DFT results

According to PBE+U, Ca2Mn2Ni5F18 (P-1, No. 2) has a volume per atom of 12.6 A^3/atom.
According to PET-MAD-S 1.6 (machine-learned potential), ScGaAl2N4 (Pm, No. 6) (under uniaxial strain of +2.25% in the [010] direction) has an E(ε) − E(0) of 4.501 meV per atom and a uniaxial normal stress (compression negative) of 5.472 GPa.
In the lab, unstrained Al2Cu (khatyrkite, I4/mcm) shows a density of 4.42 g/cm³ (calculated from X-ray cell, natural crystal with minor Zn). At the DFT (PBE) level, Al2Cu (P-3m1) (+1.2% biaxial strain in the (0001) plane) shows a unit cell dimension a of 2.893 Å, a unit-cell edge length c of 6.217 Å, a crystallographic density Dx of 4.330 g cm⁻³, an avg. NN distance rNN of 2.578 Å, a minimum first-shell distance around Cu of 2.578 Å and a d_max from Cu to its first coordination shell of 2.893 Å.
According to PBE+U, EuReBC (Pmmn, No. 59) has a highest spin magnetic moment among all atomic sites of 6.680 μ_B.
At the DFT (PBE) level, TaNbO5 (Cmcm) shows a calculated smallest direct gap of 1.377 eV.
According to r2SCAN+D4, CuAu-ordered GaAlAs2 (P-4m2) has a direction-averaged hole mass mh (harmonic mean) of 0.202 m₀.
According to DFT (PBEsol), Re2MoO9 (Cmmm) (remark: doubtful) has an avg. NN distance rNN of 1.869 Å.
In the lab, KO3Cl (P21/m) shows a volume of 17.05 Å³/atom (diffraction). According to DFT (PBEsol), high-pressure rhombohedral KO3Cl has a volume per atom of 16.5 A^3/atom.
At the PET-OMAD-S (machine-learned potential) level, ScGa2AlN4 (P-42m, No. 111) ((001) plane strained biaxially by +0.5%) shows a volume per atom of 11.9 A^3/atom.
According to DFT (PBEsol), K2NbBiO6 (Fm-3m, No. 225) has a crystallographic density Dx of 5.836 g cm⁻³, an avg. NN distance rNN of 2.169 Å, a unit cell dimension a of 8.152 Å and a mean bond length between the K site and its 3 nearest neighbours of 2.883 Å.
At the DFT (PBE) level, NaMgSb (P4/nmm, No. 129) shows a bulk modulus B of 27 GPa.
At the DFT (PBE) level, potassium metaarsenate (Fd-3m, No. 227) (under an applied pressure of 12 GPa) shows a unit cell dimension a of 9.806 Å, a crystallographic density Dx of 4.564 g cm⁻³, an avg. NN distance rNN of 1.987 Å, a minimum first-shell distance around As of 1.865 Å, a d_max from As to its first coordination shell of 1.865 Å and a ΔV/V0 of -7.959 %.